Calculated properties

AlIn2P3 (P6322); GGA-PBEsol; calculated band gap 0.00 eV
Zr2Se3Te (P3m1); rVV10; volume 27.4 Å³/atom
tetragonal CaPtIn5 (P4/mmm, #123); PET-OMat-S (machine-learned potential) (remark: without LO-TO splitting); highest zone-center phonon frequency 182 cm-1
8H-zinc sulfide (P63mc, #186), at 6 GPa; PET-OMAD-S (machine-learned potential); volume 18.0 Å³/atom; vs experiment: ZnS (8-layer polytype, P63mc) at ambient pressure: volume 19.71 Å³/atom (diffraction)
trigonal Mg2Al2S3Te2 (P-3m1, #164), -1.6% biaxial strain in the (0001) plane; LDA (VWN); calculated band gap 1.98 eV
cubic MgYRh4 (F-43m, #216); GGA-PBEsol; volume 16.5 Å³/atom
tetragonal CuAu2Zn (P4/mmm, #123); GGA-PBEsol; formation energy -0.15 eV/atom
trigonal V6CN5 (P-3m1, #164); GGA-PBEsol (remark: without LO-TO splitting); highest zone-center phonon frequency 713 cm-1
2H-silver, +2.25% shear strain between [0001] and [11-20]; r²SCAN (remark: without LO-TO splitting); highest zone-center phonon frequency 161 cm-1
tetragonal ordered Cs1.5Rb0.5Te (P-4m2, #115); DFT-LDA; mean electron effective mass 0.30 m_e
HfZr2Ti6CN2 (Cm); GGA-PBEsol; longitudinal speed of sound in a polycrystal 6.376 km/s; transverse speed of sound in a polycrystal 3.666 km/s; elastic Debye temperature 493.1 K
tetragonal In4GaP4As (I-4m2, #119), at 2 GPa; GFN1-xTB (tight binding) (remark: without LO-TO splitting); highest zone-center phonon frequency 378 cm-1
orthorhombic W2NbVTe8 (Imm2, #44); r²SCAN; net magnetic moment 0.16 μB/atom
monoclinic ordered Ge0.625Si0.375 (Cm, #8), -1% biaxial strain in the (010) plane; HSE; calculated band gap 0.95 eV
tetragonal Au4Pd3 (I4/mmm, #139); EAM (force field); elastic constant C44 54.50 GPa; Poisson's ratio (Hill average) 0.405; longitudinal speed of sound in a polycrystal 3.699 km/s; transverse speed of sound in a polycrystal 1.475 km/s; elastic Debye temperature 197.4 K
tetragonal B2NP (P-4m2, #115), at 4 GPa; GFN1-xTB (tight binding); calculated smallest direct gap 3.275 eV